First-principles data

| Formula | Symmetry | Case | Theory | Remark | Result | experiment |
|---|---|---|---|---|---|---|
| HfScCu | No. 123 | - | HSE06 hybrid DFT | without LO-TO splitting | highest-frequency Γ mode without LO–TO splitting 187 cm⁻¹ | - |
| LuScNb2O8 | No. 119 | with the lattice vectors of LuScV2O8 | HSE06 hybrid DFT | without LO-TO splitting | highest-frequency Γ mode without LO–TO splitting 1039 cm⁻¹ | - |
| BaAgAuSiSe4 | No. 5 | - | DFT-LDA | - | volume per atom 25 Å3/atom | - |
| Ta2C | P-31m | - | mBEEF | - | volume per atom 13 Å3/atom | Ta2C (P-3m1): volume = 13.77 Å³/atom (293 K, diffraction) |
| Fe4CoNiB4 | No. 12 | - | DFT (PBEsol) | - | polycrystalline Poisson's ratio ν (Hill average) 0.286; longitudinal wave speed cL in a polycrystal 7.597 km/s; speed of sound (shear waves, polycrystal) 4.161 km/s; Debye temperature from elastic constants 679.0 K | - |
| CaH4S2Br2 | No. 12 | - | MACE-MPA-0+D3(BJ) (machine-learned potential) | - | formation energy per atom -0.9 eV atom⁻¹ | - |
| Zr3VCN | No. 44 | - | r2SCAN meta-GGA | - | formation energy per atom -0.9 eV atom⁻¹ | - |
| ordered CaSi0.5Ge1.5O5 | No. 2 | - | rigid-ion Morse (force field) | - | volume per atom 11 Å3/atom | - |
| Na2In3Br2Cl3 | No. 8 | - | DFT (PBEsol) | - | speed of sound (shear waves, polycrystal) 1.278 km/s; Debye temperature from elastic constants 139.9 K | - |
| ZrPtGe | No. 187 | - | DFT (PBEsol) | - | volume per atom 17 Å3/atom | ZrPtGe (Pnma): volume = 16.91 Å³/atom (295 K, diffraction) |
| Fe2Ga2Ge | No. 12 | - | PBEsol+SOC | not the ground state | magnetic moment 0.6 μ_B/atom | - |
| ScHfP2 | No. 141 | - | r2SCAN meta-GGA | - | basal-plane resistivity due to electron-phonon scattering at 300 K 17.69 uOhm cm; c-axis electron-phonon resistivity at 300 K 23.28 uOhm cm; λep 0.417; electron mean free path at 300 K 7.321 nm | - |
| Zr6AgIn | No. 200 | - | DFT (PBEsol) | - | volume per atom 21 Å3/atom | - |
| lithium hydrogen sulfide | No. 40 | - | DFT (PBEsol) | - | ε(0) 5 | - |
| Ti3Co4Zn | No. 166 | - | DFT-LDA | - | magnetic moment 0.1 μ_B/atom | - |
| ordered Ga0.2Al0.8P0.2Sb0.8 | No. 160 | +1% (0001) biaxial strain | DFT (PBEsol) | without LO-TO splitting | highest-frequency Γ mode without LO–TO splitting 411 cm⁻¹ | - |
| PdPt5Cu2 | No. 139 | - | EAM (force field) | - | min. optical phonon freq. at Γ (imag. as negative) 68.62 cm⁻¹ | - |
| PtAl4Si | No. 166 | - | PET-OMat-S (machine-learned potential) | without LO-TO splitting | highest-frequency Γ mode without LO–TO splitting 312 cm⁻¹ | - |
| Na2WO4 | Fd-3m | - | PET-MAD-S 1.6 (machine-learned potential) | - | mean κ_lat (T = 300 K) 2.437 W m-1 K-1; average lattice thermal conductivity of the isotopically pure crystal at 300 K 2.461 W m-1 K-1 | - |
| Ag2CdSnSTe3 | No. 8 | -2% [010] uniaxial strain | DFT (PBEsol) | - | volume per atom 30 Å3/atom | - |
| Sr2RuTlO6 | No. 225 | - | HSE12s | not the ground state | volume per atom 13 Å3/atom | - |
| Al2BP3 | P3m1 | +1% uniaxial strain along [0001] | DFT (PBEsol) | - | E_strained − E_unstrained 1.101 meV per atom; axial stress under uniaxial loading (tensile positive) 2.084 GPa | - |
| FeCu2In4 | No. 139 | - | PBEsol+DMFT | not the ground state | largest long-lived d-shell local moment in the paramagnetic state 1.686 Bohr magnetons; instantaneous d-shell moment (maximum over sites) 2.180 Bohr magnetons; quasiparticle mass renormalization 3.802 | - |
| ordered NaCaP0.5As0.5 | No. 99 | - | PET-OMat-S (machine-learned potential) | - | formation energy per atom -0.7 eV atom⁻¹ | - |